Calculated properties

formula; symmetry; case; functional; remark; volume [Å³ per atom]; measured
rhombohedral Au2CuSb4; R-3m; -; HISS; -; 24; -
tetragonal dinickel germanide; P4/nmm; biaxially strained by -1% in the (001) plane; r2SCAN; -; 12; -
VSn2S6; C2/m; -; HSE06+D3(BJ); -; 20; -
AlB2-type niobium diboride; -; -; HSEsol; -; 9; -
cubic WRh3; Pm-3m; -; PET-MAD-S 1.6 (machine-learned potential); -; 14; WRh3 (P63/mmc): volume 14.00 Å³/atom (diffraction)
R-niobium(V) oxide; -; biaxially strained by -2% in the (010) plane; MACE-MPA-0+D3(BJ) (machine-learned potential); -; 14; unstrained Nb2O5 (C2/m): volume 14.64 Å³/atom (diffraction)
orthorhombic Ba2CdSb2; Cmc21; -; WC; -; 36; -
monoclinic IrCo2NiGe4; Pm; -; PBEsol; -; 14; -
hexagonal Hf2InO; P63/mmc; -; SevenNet-0 (machine-learned potential); doubtful: it relaxed to a cell whose proportions differ from the given one's by over 8%; 17; -
palmierite-type strontium orthovanadate; -; -; r2SCAN; -; 14; volume 14.10 Å³/atom (diffraction)
tetragonal CaCu6Si2; P4/mmm; -; r2SCAN; -; 14; -
orthorhombic MoReS2Te2; Imm2; biaxially strained by +0.8% in the (001) plane; r2SCAN; -; 22; -
monoclinic Pd4AuCuSn4; Pm; ε_[010] = +3.6%, uniaxial; HSE06; -; 19; -
GaIn3AlN5; R3m; -0.75% uniaxial strain along [11-20]; r2SCAN; -; 14; -
AlB4Sb3As2; R3m; -; r2SCAN; -; 18; -
Ta2CrCu; P4/mmm; -; optB86b-vdW; -; 15; -